DFT results

compound & space group & case & method & volume [Å³/atom] & lab value \\
\hline
Ba2La2NiAs4 & P21/c & - & r2SCAN & 30 & - \\
ordered Ba$_{0.4}$Sr$_{0.6}$O & P$\bar{3}$m1 & - & r2SCAN & 18 & - \\
Hg$_{7}$BeSe$_{8}$ & F$\bar{4}$3m & - & r2SCAN+rVV10 & 27 & - \\
Cs$_{4}$NaPbNS$_{3}$ & P$\bar{1}$ & - & HSE06 & 37 & - \\
Bi$_{12}$NiO$_{20}$ & C2 & - & r2SCAN+U & 16 & - \\
Li9Be2As2O2Cl3 & I4/mmm & - & SCAN & 13 & - \\
Mn4Fe3 & I4/mmm & - & r2SCAN & 13 & - \\
rock-salt CoO & Fm-3m & - & r2SCAN+U & 10 & volume = 9.68 Å³/atom (diffraction) \\
TaNF$_{2}$ & P2$_{1}$/c & - & r2SCAN+rVV10 & 12 & - \\
Li$_{3}$MnAl$_{2}$NbO$_{7}$ & Pca2$_{1}$ & - & r2SCAN+U & 9 & - \\
Fe$_{6}$Ta$_{4}$O$_{19}$ & P$\bar{3}$1m & - & r2SCAN & 15 & - \\
Y2ZrN2S2 & Pnma & - & r2SCAN+rVV10 & 18 & - \\
LiGdHfO$_{4}$ & P2/c & - & r2SCAN & 12 & - \\
SrCu$_{6}$O$_{8}$ & Fm$\bar{3}$m & - & r2SCAN & 13 & - \\
BaCoInO$_{4}$ & P2$_{1}$/m & - & r2SCAN+U & 16 & - \\
Ga$_{3}$Bi$_{5}$ & P$\bar{3}$m1 & - & r2SCAN+rVV10 & 32 & - \\
Fe4VSe5 & P21/m & - & r2SCAN+rVV10 & 20 & - \\
Sb$_{2}$SiTe$_{5}$ & P$\bar{1}$ & - & r2SCAN+rVV10 & 32 & - \\
Ni$_{2}$SiTe$_{4}$ & P3m1 & - & r2SCAN+rVV10 & 24 & - \\
NbPt$_{3}$Si & P$\bar{4}$m2 & - & r2SCAN & 16 & - \\
Zr$_{3}$Nb$_{2}$Sn$_{2}$Si & P6$_{3}$/mmc & - & r2SCAN & 20 & - \\
Sb$_{2}$O$_{3}$ (diantimony trioxide) & Pnma & no spin & r2SCAN+rVV10 & 17 & Sb2O3 (Fd-3m): volume = 17.17 Å³/atom (diffraction) \\
MgMnN$_{2}$ & Pnma & - & r2SCAN & 11 & - \\
Fe$_{18}$O$_{27}$·2H$_{2}$O & C2 & - & r2SCAN+U+rVV10 & 10 & - \\
MgRu5 & C2/m & no spin & r2SCAN & 14 & - \\
Nb$_{3}$In & P4/mmm & - & r2SCAN & 19 & Nb3In (Pm-3n): volume = 18.64 Å³/atom (diffraction) \\
In$_{3}$Ge$_{3}$Te$_{5}$ & P1 & - & r2SCAN+rVV10 & 32 & - \\
Al2Sn2O5 & P-1 & - & r2SCAN+rVV10 & 14 & - \\
ordered Sr$_{1.5}$Ca$_{1.5}$Al$_{2}$TeO$_{9}$ & P321 & - & r2SCAN & 11 & - \\
La$_{3}$MoAs$_{5}$ & P6$_{3}$/m & - & r2SCAN+rVV10 & 23 & - \\
CoAu$_{2}$Mo$_{2}$Te$_{5}$ & P2$_{1}$/m & - & r2SCAN+rVV10 & 23 & - \\
Cr$_{2}$GeO$_{5}$ & Pmmn & - & r2SCAN+U & 11 & - \\